Simulation summary

Q: What does DFT-r2SCAN give for Hf4CoGa3 (Pmm2)?
A: The E_f is -0.49 eV atom⁻¹.

Task: estimate the DFT (LDA) result for Ru3PuC (Pm-3m).
Answer: E_f -0.09 eV atom⁻¹

Task: estimate the DFT-PBEsol result for NaSbS2 (sodium antimony disulfide) (C2/c).
Answer: E_f -0.70 eV atom⁻¹

Task: estimate the DFT (LDA) result for RbGeCl3 (R-3) (remark: doubtful: it includes the strain energy of another functional's geometry).
Answer: E_f -1.39 eV atom⁻¹

Task: estimate the r²SCAN+D3(BJ) result for SiSe2 (Ibam) (-0.75% uniaxial strain along [100]) (remark: doubtful: it relaxed to a cell whose proportions differ from the given one's by over 8%).
Answer: harmonic mean of the directional hole effective masses 1.293 m_0, energy relative to the unstrained structure 0.032 meV per atom and tension-positive uniaxial stress -0.041 GPa

Task: estimate the vdW-DF-cx result for TiCoAgAl (I-4m2) (remark: without LO-TO splitting).
Answer: highest-frequency Γ mode without LO–TO splitting 353 1/cm

Q: What does r²SCAN+rVV10 give for Au4CaSb2 (R-3m)?
A: The mean density of states in a window of roughly ±0.2 eV centred on EF is 0.206 states/eV per atom.

Q: What does mBJ give for WMoTl2PbO8 (R3m) (remark: doubtful)?
A: The harmonic mean of the directional hole effective masses is 2.207 m_0.

Q: What does evGW@r²SCAN give for β-indium monoselenide (+1% [0001] uniaxial strain)?
A: The theoretical bandgap is 1.63 eV.
Experimentally, unstrained InSe (P63/mmc) has a band gap of 1.34 eV (single crystal, 17 K, optical absorption edge).

Q: What does PET-MAD-S 1.6 (machine-learned potential) give for Zn3LiKO4 (Cm) (biaxial ε∥ = +1%, (001) plane)?
A: The V/N is 12.3 Å³/atom.

Q: What does SevenNet-l3i5 (machine-learned potential) give for RuCoAg2Al6 (P3m1)?
A: The V/N is 16.1 Å³/atom.

Task: estimate the DFT-r2SCAN result for TiCo3 (R-3m) (remark: doubtful).
Answer: V/N 11.6 Å³/atom
In the lab, TiCo3 (Pm-3m) shows a volume of 11.38 Å³/atom (diffraction).

Task: estimate the AM05 result for T′-lanthanum cuprate (I4/mmm).
Answer: theoretical bandgap 0.00 eV

Task: estimate the DFT-r2SCAN result for AuNiPd6 (P4/mmm) (AFM stacking of FM (001) layers) (remark: doubtful).
Answer: net spin moment 0.00 Bohr magnetons per atom

Q: What does MN12-SX give for C4H8N2O4 (C2/m) (external pressure of 8 GPa)?
A: The theoretical bandgap is 4.68 eV.

Task: estimate the DFT-r2SCAN result for Zn6STeSe4 (C2/m).
Answer: mean density of states in a window of roughly ±0.4 eV centred on EF 0.297 states/eV per atom

Task: estimate the DFT-HSE06 result for Mo5Nb2 (I4/mmm) (+0.8% [110] uniaxial strain).
Answer: theoretical bandgap 0.00 eV

Task: estimate the DFT-PBEsol result for GeWF6 (R-3).
Answer: cell parameter a 5.330 Å, unit-cell parameter c 15.16 Å, crystal density 4.948 g/cm^3 and average nearest-neighbor distance ⟨dNN⟩ 1.995 Å

Q: What does DFT-r2SCAN give for Ti2N2Se (P-3m1)?
A: The mean density of states in a window of roughly ±0.2 eV centred on EF is 0.126 states/eV per atom, the modulus of rigidity (Hill average) is 75.42 GPa, the Young's modulus (Voigt–Reuss–Hill average) is 196.1 GPa, the elastic stiffness constant C11 is 269.6 GPa, the elastic stiffness constant C12 is 141.9 GPa and the elastic stiffness constant C13 is 99.29 GPa.

Task: estimate the SCAN result for Pt3Ti (Pmmn) (remark: doubtful: it includes the strain energy of another functional's geometry).
Answer: E_f -0.99 eV atom⁻¹

Task: estimate the DFT-PBEsol result for BaFeSbO6 (P312) (no spin).
Answer: V/N 14.4 Å³/atom

Task: estimate the DFT-PBEsol result for W2GaC (P63/mmc) (on the lattice of Cr2GaC).
Answer: theoretical bandgap 0.00 eV

Task: estimate the MVS result for ZrSrSb2 (R-3m) (constrained to the SrTiSb2 lattice).
Answer: mean density of states in a window of roughly ±0.2 eV centred on EF 0.164 states/eV per atom and Fermi velocity averaged over the Fermi surface 6.089 10⁵ m/s

Task: estimate the DFT-r2SCAN result for ordered Hf0.5Ti1.5CN (R-3m).
Answer: mean density of states in a window of roughly ±0.2 eV centred on EF 0.319 states/eV per atom, modulus of rigidity (Hill average) 197.4 GPa, Young's modulus (Voigt–Reuss–Hill average) 476.0 GPa, elastic stiffness constant C11 531.8 GPa, elastic stiffness constant C12 137.7 GPa and elastic stiffness constant C13 140.7 GPa